First-principles data

formula; space group; case; experimental value; functional; remark; result
Ba₂SrTl₃S₃Cl₃; #8; -; -; sX-LDA; -; theoretical E_gap 2.93 eV
K2NaN9; C2/m; -; -; GGA-PBEsol; -; theoretical E_gap 4.31 eV
CdHgZn₂Se₄; #111; -; -; SOGGA; -; cell volume per atom 25.0 Å³/atom
Sn3ZnO4; Amm2; -; -; HSE; doubtful: it includes the strain energy of another functional's geometry; formation energy per atom -1.18 eV atom⁻¹
Fe₃Al₂Si; #164; -; -; WC; -; cell volume per atom 11.1 Å³/atom
CaCdLaAg; #99; -; -; GGA-PBEsol; -; θD from the mean sound velocity 197.6 K
Mg₃HgS₄; #215; (110)-plane biaxial strain: +3%; -; PBEsol+D4; without LO-TO splitting; highest optical phonon frequency at Γ 336 cm^-1
titanite-type CaGe₂O₅; #15; uniaxial strain ε = -3% along [010]; -; r2SCAN+D3(BJ); -; "minimum optical phonon frequency ω_min at the Γ point (imaginary modes negative) 85.92 cm^-1; mean high-frequency relative permittivity 3.512; n∞ (orientational average) 1.874"
Mg₂PtSi; #194; -; volume 16.73 Å³/atom (diffraction); r2SCAN+D3(BJ)-ATM; -; cell volume per atom 16.6 Å³/atom
RbKAuAs; #11; -2.25% (010) biaxial strain, out-of-plane dimension fixed; -; r²SCAN; -; "strain energy per atom 6.281 meV per atom; mean in-plane stress σ∥ (positive = tensile) -1.526 GPa"
AgCu₂Al; #119; -; -; DFT-LDA; -; "density of states N(E) averaged over approximately EF ± 0.2 eV 0.302 states/eV per atom; avg. Fermi velocity vF 9.869 10⁵ m/s"
orthorhombic TiPd martensite; -; -; -; HSE; -; formation energy per atom -0.60 eV atom⁻¹
CrSn₄; #229; -; -; AM05; -; "density of states N(E) averaged over approximately EF ± 0.2 eV 0.638 states/eV per atom; electron spin polarization in an energy window around EF 32.50 %; largest on-site spin moment 2.484 μB"
LaAuAl; #44; cell parameters taken from LaZnAl; -; r²SCAN; -; "λ 0.355; electron mean free path at 300 K 5.564 nm"
CaRh₂GaSi; #107; -; -; DFT-LDA; -; cell volume per atom 16.7 Å³/atom
Sc₂Ru₄BCSi₂; #38; cell parameters taken from Sc₂Co₄BCSi₂; -; r²SCAN; without LO-TO splitting; highest optical phonon frequency at Γ 779 cm^-1
Mo; -; -; a = 3.147 Å (powder, 298 K, X-ray diffraction), density 10300 kg/m³, or 10.3 g/cm³ (bcc); r²SCAN; -; "lattice parameter a 3.150 Å; mass density 10.19 g/cc; mean NN distance 2.728 Å; shortest bond length from Mo to its first coordination sphere 2.728 Å; maximum first-shell bond length around molybdenum 2.728 Å"
Ca6SeTe2S3; C2; -; -; HSE; -; cell volume per atom 26.7 Å³/atom
Na3SbS2Se2; Fmm2; -; -; r2SCAN+D3(BJ)-ATM; -; formation energy per atom -0.95 eV atom⁻¹
Mg2Cd2HgTe5; Imm2; -0.8% biaxial strain in the (100) plane; -; MACE-MPA-0 (machine-learned potential); -; "strain energy per atom 0.817 meV per atom; mean in-plane stress σ∥ (positive = tensile) -0.453 GPa"
Nb₂Cr₃Mo; #166; (0001)-plane biaxial strain: +0.5%; -; HSE; -; theoretical E_gap 0.00 eV
SrP₃; #12; -; -; HSE; -; cell volume per atom 22.4 Å³/atom
ScLiSe₂; #160; -; -; GGA-PBEsol; -; formation energy per atom -1.56 eV atom⁻¹
AgAl3Bi2Te2; P-4m2; -; -; GGA-PBEsol; doubtful: two programs disagree under PBEsol; κph ∥ c at 300 K 2.373 W m⁻¹ K⁻¹
CdTl₂SiSe₄; #121; -; a = 8.02, c = 6.646 Å (polycrystal, powder X-ray diffraction); HSE; -; "mass density 6.435 g/cc; mean NN distance 2.612 Å; lattice parameter a 8.144 Å; unit-cell edge length c 6.731 Å; ⟨dNN⟩ (Cd site, 4-fold coordination) 2.687 Å"
Au₂HgGeTe₄; #121; -; -; r²SCAN; -; density of states N(E) averaged over approximately EF ± 0.2 eV 0.110 states/eV per atom
Sc2Ru2Al; Immm; +1.6% biaxial strain in the (001) plane, other dimensions held; -; r²SCAN; without LO-TO splitting; highest optical phonon frequency at Γ 338 cm^-1
MgZnHf₄In₆; #12; -; -; DFT-LDA; doubtful: it includes the strain energy of another functional's geometry; formation energy per atom -0.22 eV atom⁻¹
Ti₄AuCu; #123; cell parameters taken from Ti₄NiCu; -; HISS; -; density of states N(E) averaged over approximately EF ± 0.2 eV 0.299 states/eV per atom
Zn₂SiO₄; #122; external pressure of 3 GPa; Zn2SiO4 (R-3) at ambient pressure: static permittivity 6.6 (polycrystal, millimetre-wave dielectric measurement); GGA-PBEsol; -; εs 9.9
KTaF₆; #225; -; -; PBEsol+D3(BJ)-ATM; -; formation energy per atom -3.23 eV atom⁻¹
BaNb2O6; Pbam; -; -; PET-OMat-S+D3(BJ) (machine-learned potential); -; "G_Hill 56.17 GPa; aggregate Young's modulus Y (VRH) 145.2 GPa; Poisson's ratio (Voigt–Reuss–Hill average) 0.293; polycrystalline P-wave velocity 5.947 km s⁻¹; transverse wave speed cT in a polycrystalline solid 3.218 km s⁻¹; θD from the mean sound velocity 440.9 K"